With SCAN+rVV10, we obtain for Cu<sub>2</sub>VTe<sub>4</sub> (P-42m, no. 111) a volume of 27.0 Å³ per atom.
With PBEsol, we obtain for Pt<sub>3</sub>AuAl<sub>8</sub> (Pm-3m, no. 221) a volume of 17.3 Å³ per atom.
With PBEsol, we obtain for Zr<sub>4</sub>AgGa (I422, no. 97) a volume of 20.1 Å³ per atom.
Calculations on InGa<sub>4</sub>SbP<sub>4</sub> (Cm, no. 8) with r2SCAN yield a volume of 22.8 Å³ per atom.
With LDA, we obtain for CrTiSi<sub>3</sub>C<sub>5</sub> (P3m1, no. 156) (-0.5% isotropic strain within the (0001) plane) a volume of 10.7 Å³ per atom.
With PBEsol, we obtain for RuIr<sub>5</sub> (Cmmm, no. 65) a volume of 13.9 Å³ per atom.
With MS-PBEl, we obtain for FeAlGe (P4/nmm, no. 129) a volume of 14.1 Å³ per atom.
Calculations on Ba<sub>2</sub>CdSb<sub>2</sub> (Cmc2<sub>1</sub>, no. 36) with r2SCAN yield a volume of 38.5 Å³ per atom.
Calculations on PtCu (Pm-3m, no. 221) with PET-OMat-S (machine-learned potential) yield a volume of 13.7 Å³ per atom.
With PBEsol, we obtain for CuZn<sub>2</sub>GaS<sub>4</sub> (I-42m, no. 121) a volume of 18.7 Å³ per atom. When it is measured, the volume is 19.03 Å³/atom (299 K, diffraction).
With PBEsol, we obtain for ordered Ge<sub>0.25</sub>Si<sub>0.75</sub> (R-3, no. 148) (+0.5% uniaxial deformation along [0001]) a volume of 18.6 Å³ per atom.
Calculations on WSi<sub>3</sub>O<sub>8</sub> (Immm, no. 71) with r²SCAN+D3(BJ)-ATM yield a volume of 8.7 Å³ per atom.
Calculations on SnCd<sub>3</sub>SeTe<sub>3</sub> (R3m, no. 160) with PBEsol yield a volume of 33.0 Å³ per atom.
With PET-MAD-S 1.6 (machine-learned potential), we obtain for bismuth oxyselenide (I4/mmm, no. 139) (+0.5% uniaxial deformation along [001]) a volume of 18.6 Å³ per atom. When unstrained Bi2O2Se (I4/mmm) is measured, the volume is 18.49 Å³/atom (diffraction).
Calculations on Au8MnCu3 (C2/m) with r2SCAN yield a volume of 15.9 Å³ per atom.
Calculations on delafossite copper gallium oxide with SevenNet-0 (machine-learned potential) yield a volume of 11.3 Å³ per atom. Experiment gives it a volume of 11.32 Å³/atom (diffraction).
Calculations on zinc blende aluminum antimonide (under 2 GPa pressure) with PBEsol yield a volume of 28.3 Å³ per atom. Experiment gives AlSb (F-43m) at ambient pressure a volume of 28.86 Å³/atom (diffraction).
With HSE06, we obtain for Al<sub>6</sub>SbAsTe<sub>4</sub> (C2/m, no. 12) a volume of 23.1 Å³ per atom.
Calculations on SiSSe (Cmmm) (at 4 GPa) with r²SCAN+D3(BJ) yield a volume of 21.2 Å³ per atom.
With r²SCAN+SOC, we obtain for YAuInAl<sub>4</sub> (P4/mmm, no. 123) a volume of 19.8 Å³ per atom.
With rVV10, we obtain for BiSbSTe<sub>2</sub> (Cm, no. 8) (-1% uniaxial deformation along [010]) a volume of 31.9 Å³ per atom.
Calculations on NaGaS2 (I-42d) with PBEsol yield a volume of 22.5 Å³ per atom.
Calculations on ordered Mg<sub>0.75</sub>Zn<sub>0.25</sub>O (C2/m, no. 12) (+0.8% isotropic strain within the (010) plane) with r2SCAN yield a volume of 9.5 Å³ per atom.
With TM, we obtain for tantalum arsenide (I4<sub>1</sub>md, no. 109) a volume of 17.1 Å³ per atom.